First-principles data

| formula | space group | case | functional | remark | result | experimental value |
|---|---|---|---|---|---|---|
| BaAlGeH | P3m1 | +0.5% uniaxial strain along [0001] | PBEsol | - | hole effective mass (harmonic mean over directions) 0.595 m0; ΔE vs. the undeformed cell 0.045 meV atom⁻¹; σ (uniaxial, tension positive) 0.264 GPa | - |
| C5H5NO3S | P21/c | at 3 GPa | r2SCAN+D3(BJ) | - | CBM effective mass 1.76 m0 | - |
| AlBa2Ir | R3m | - | r2SCAN | - | atomic volume 37.3 Å3/atom | - |
| rhombohedral O3V2 | - | - | PBEsol | doubtful | atomic volume 9.4 Å3/atom | volume = 9.86 Å³/atom (diffraction) |
| BaO6SbScSr | R3 | - | AK13 | - | average high-frequency dielectric constant 3.957; directionally averaged long-wavelength refractive index 1.989; extraordinary minus ordinary refractive index -0.005 | - |
| C2CeFe | Cc | - | r2SCAN | - | unit-cell edge length a 5.277 Å; b-axis lattice constant 5.282 Å; lattice parameter c 7.329 Å; mass per unit volume 7.278 g cm⁻³; ⟨dNN⟩ 1.839 Å; conventional unit cell angle β 100.6 deg | - |
| S8SnVW2 | Imm2 | -1.5% (010) biaxial strain | BEEF-vdW | - | total magnetic moment per atom 0.10 Bohr magnetons per atom | - |
| CdF6Si | R-3 | - | PET-MAD-S 1.6 (machine-learned potential) | - | ΔEf -3.10 eV per atom | - |
| fergusonite GdNbO4 | - | +2% (001) biaxial strain | SevenNet-0 (machine-learned potential) | - | ΔE vs. the undeformed cell 3.500 meV atom⁻¹; average in-plane stress (tensile positive) 1.728 GPa | - |
| AgAu | P4/nmm | - | WC | - | calculated energy band gap 0.00 eV | - |
| Bi2ClLaO4 | P4/mmm | +0.5% (001) biaxial strain | HISS | - | strong optical absorption onset E_onset at 10 μm⁻¹ 4.424 eV; reflectance at 589 nm 14.43 %; refractive index at a wavelength of 589 nm 2.225; imaginary refractive index (589 nm) 0.000; refractive index at a wavelength of 193 nm 2.868; imaginary refractive index (193 nm) 1.037 | - |
| O8Si3Sn | Immm | - | r2SCAN | - | hole effective mass (harmonic mean over directions) 1.347 m0 | - |
| Bi2O4Pb | C2/m | - | HSE06 | - | calculated energy band gap 2.12 eV | - |
| Mn8Sn | I4/mmm | -1% uniaxial deformation along [001] | r2SCAN | - | average lateral strain 0.376 % | - |
| GeNi2 | P4/nmm | +1% (001) biaxial strain | r2SCAN | - | atomic volume 12.2 Å3/atom | - |
| AlBGa3Sb5 | R3m | +2% (0001) biaxial strain | HSE06 | - | calculated energy band gap 0.00 eV | - |
| PtTe2 | P21/c | - | r2SCAN+rVV10 | - | average of the 3 shortest interatomic distances from the Te site 2.738 Å | - |
| CrRu8 | I4/mmm | - | HSE03 | - | atomic volume 13.1 Å3/atom | - |
| Al2CaO4 | P2_1/m | - | HSEsol | - | calculated direct band gap 6.771 eV | - |
| BiNi6Ti | P4/mmm | - | PBEsol | - | DOS near EF (about ±0.2 eV) 0.529 states/eV per atom | - |
| Lu2O7Pb2 | Fd-3m | constrained to the Lu2Ru2O7 lattice | HSE06 | - | calculated direct band gap 2.975 eV; median energy of optical transitions 9.938 eV | - |
| CoMn3Ta2 | R-3m | - | r2SCAN | - | mass per unit volume 12.74 g cm⁻³; ⟨dNN⟩ 2.490 Å; unit-cell edge length a 4.672 Å; lattice parameter c 12.11 Å; average of the 16 shortest interatomic distances from the Ta site 2.824 Å | - |
| C2Cl16Si6 | P-1 | - | r2SCAN+D3(BJ)-ATM | doubtful | hole effective mass (harmonic mean over directions) 5.564 m0 | - |
| HfLi4Zn | F-43m | - | PET-OMat-S (machine-learned potential) | - | atomic volume 16.1 Å3/atom | - |
| Au2Ta | Immm | - | HSE06 | - | transverse elastic wave velocity in the polycrystal 2.006 km/s; Debye characteristic temperature from elastic data 260.3 K | - |
| Pb2Si11C | Imm2 | - | PBEsol | - | DOS near EF (about ±0.4 eV) 0.226 states/eV per atom | - |
| BHf4N4Sn | I4/m | - | MACE-MPA-0 (machine-learned potential) | - | lowest optical phonon frequency at Γ (imaginary shown as negative) 61.07 cm^-1 | - |
| beta-Bi2O3 | - | -0.5% (001) biaxial strain | MVS | - | calculated direct band gap 2.318 eV | unstrained Bi2O3 (β, tetragonal, P-421c): band gap = 2.58 eV |
| Be3MgSe4 | P-43m | -1.5% (001) biaxial strain | TASK | - | calculated energy band gap 4.03 eV | - |
| KNbO3 | P4mm | +1.8% shear strain between [110] and [001] | evGW@r2SCAN | - | calculated energy band gap 4.03 eV | - |
| As4S3Te3 | Cm | -1.2% (001) biaxial strain | MACE-MPA-0+D3(BJ) (machine-learned potential) | - | ΔE vs. the undeformed cell 1.206 meV atom⁻¹; average in-plane stress (tensile positive) -0.639 GPa | - |
| Mg2O4Ti | I-42d | - | LDA | - | calculated energy band gap 4.26 eV | - |